Compound	Symmetry	System	Method	Remark	Result	experiment
tetragonal YFeNiSi2(100)	I-4m2, tetragonal	5.8 Å film	PBEsol	doubtful	avg. NN distance rNN 2.369 Å; vertical distance between the film's topmost and bottommost nuclei 4.093 Å; minimum interatomic distance 2.195 Å	-
hexagonal Ca2Y2CAs2	P-6m2, hexagonal	neutral H interstitial (H_i), 28-atom cell, from the pure elements	PBEsol	-	formation energy E_f -0.75 eV	-
cubic Pt	Fm-3m, cubic	-	PBE	-	cell volume per atom 15.6 Å3/atom	volume 15.08 Å³/atom (diffraction)
melonite (NiTe2)	-	(10-10) slab, 9.9 Å film	PBEsol	-	surface energy γ 0.60 J/m2	-
orthorhombic ZrTiSi2	Pmn21, orthorhombic	-	SevenNet-l3i5 (machine-learned potential)	-	B0 143 GPa	-
wolframite NiWO4(001)	-	4.9 Å film	PBEsol	-	surface energy γ 1.15 J/m2	-
triclinic AlIn3Ga2As6	P1, triclinic	-	PBEsol	-	ΔE_mix vs. Cc In2GaAs3 and Cc Al2GaAs3 5.187 meV per atom	-
trigonal MgZn2Te3	P3m1, trigonal	-	HSE06	-	theoretical widest band gap in the vicinity of the Fermi level 2.235 eV; theoretical E_LUMO − E_HOMO 2.235 eV	-
tetragonal Li2CN2	I4/mmm, tetragonal	P-for-N substitution (P_N), 1 in 18	PBE	-	cell length a 3.770 Å; c lattice constant 8.797 Å; average distance from the dopant site to its nearest neighbor 1.646 Å; relative change in volume per atom 4.568 %	-
trigonal TaNbCN	P3m1, trigonal	-	PBEsol	-	DOS within ~0.4 eV of EF 0.503 states/eV per atom	-
monoclinic Sc2O3(100)	C2/m, monoclinic	5.6 Å film	HSE06	-	theoretical Eg 5.53 eV	bulk Sc2O3 (Ia-3): optical gap 5.65 eV (polycrystal, Tauc analysis of the UV absorption edge)
trigonal MgZnO2(11-20)	P3m1, trigonal	9.9 Å film	HSE06@PBE	-	EA 3.50 eV	-